Q: What does LDA give for GaAlN2 [P3m1] (+1% biaxial strain in the (10-10) plane)?
A: The energy relative to the unstrained structure is 2.752 meV atom⁻¹ and the average in-plane normal stress (+ tensile, − compressive) is 4.054 GPa.

Q: What does r2SCAN give for TiZrCN [P4/mmm] (-1.5% uniaxial strain along [100]) (remark: without LO-TO splitting)?
A: The top zone-centre optical mode is 613 1/cm.

Task: estimate the LDA result for AuGaS2 [P-6m2].
Answer: E_f -0.1 eV per atom

Task: estimate the PBEsol result for SrScSn2Si2 [Amm2] (-0.5% biaxial strain in the (001) plane) (remark: doubtful).
Answer: energy relative to the unstrained structure 0.491 meV atom⁻¹

Q: What does GLLB-SC give for Ti4S7Te [R3m]?
A: The calculated lowest direct bandgap is 0.396 eV.

Task: estimate the PBEsol result for ordered AlP0.5As0.5 [P3m1] (-2.4% uniaxial strain along [0001]).
Answer: average transverse strain 0.525 %

Q: What does PET-OMat-S (machine-learned potential) give for BaPCl [I4mm]?
A: The average volume per atom is 34 Å^3/atom.

Q: What does PBE+D3(BJ) give for Pt2S2SeTe [Pm]?
A: The density of states N(E) averaged over approximately EF ± 0.4 eV is 0.373 states/eV per atom.

Task: estimate the SevenNet-0 (machine-learned potential) result for CuZnO2 [P3m1].
Answer: average volume per atom 12 Å^3/atom

Task: estimate the LDA result for NaTl-type LiCd [Fd-3m].
Answer: average volume per atom 17 Å^3/atom

Q: What does PBEsol give for Al4PAs2Sb [Pmm2] (remark: without LO-TO splitting)?
A: The top zone-centre optical mode is 407 1/cm.

Task: estimate the r2SCAN result for TaP [I4_1md].
Answer: Debye temperature ΘD from the average sound velocity 438.7 K

Measurements on unstrained Cu2ZnGeSe4 (I-42m) find a volume of 21.73 Å³/atom (diffraction).
Task: estimate the MACE-MPA-0 (machine-learned potential) result for stannite Cu2ZnGeSe4 [I-42m] (+3% biaxial strain in the (001) plane).
Answer: average volume per atom 23 Å^3/atom

Q: What does PBEsol give for Pb2ZrNbO6 [P4/mmm] (+3% uniaxial strain along [110], other dimensions held)?
A: The density of states N(E) averaged over approximately EF ± 0.2 eV is 0.338 states/eV per atom and the uniaxial stress (tension positive) is 7.221 GPa.

Task: estimate the r2SCAN result for B-Ta2O5 [C2/c] (at 4 GPa).
Answer: longest Ta bond length in the first coordination shell 2.141 Å and relative volume variation -2.913 %

Q: What does PBEsol give for orthorhombic ZnGeN2 (+3% biaxial strain in the (001) plane, other dimensions held)?
A: The electron band mass is 0.15 m0.